Task: estimate the DFT-PBEsol result for L10 MnNi [P4/mmm].
Answer: cell length a 2.867 Å, c-axis length 2.875 Å, mass per unit volume 7.987 g cm⁻³, average nearest-neighbor distance 2.485 Å and mean Ni–neighbor distance (12 nearest neighbors) 2.612 Å
In the lab, it shows a = 2.61, c = 3.49 Å (diffraction).